1. ZrIrAgAl (space group F-43m): HSE06 hybrid DFT calculated energy gap 0.00 eV
2. CdI2-type SiS$_{2}$, -0.5% strain applied along the [11$\bar{2}$0] axis: PBEsol+D3(BJ) min. optical phonon freq. at Γ (imag. as negative) 251.5 cm-1
3. tetragonal SrTiO$_{3}$, +2% strain applied along the [100] axis: r2SCAN+D3(BJ) calculated minimum direct energy gap 2.195 eV; vs experiment: unstrained SrTiO3 (perovskite, I4/mcm): band gap = 3.26 eV (single crystal, 3 K, optical absorption)
4. Au1 Ba2 Cu1 O4 (space group P4/mmm): MACE-MPA-0 (machine-learned potential) heat of formation -1.67 eV/atom
5. Li1 O6 Sc1 Sn2 (space group R3): DFT (PBEsol) static k value 14.7
6. At2Cl (space group C2), on the lattice of At2Br: HSE06+D3(BJ) calculated energy gap 1.19 eV
7. Ru1 Y2 Zn2 (space group I4/mmm): DFT (PBEsol) cell volume per atom 19.4 Å^3/atom
8. alpha-Sr$_{2}$VO$_{4}$ (space group I4/mmm): r2SCAN meta-GGA calculated energy gap 0.00 eV; vs experiment: Sr2VO4 (I4/mmm): band gap = 0.2 eV (film, optical conductivity)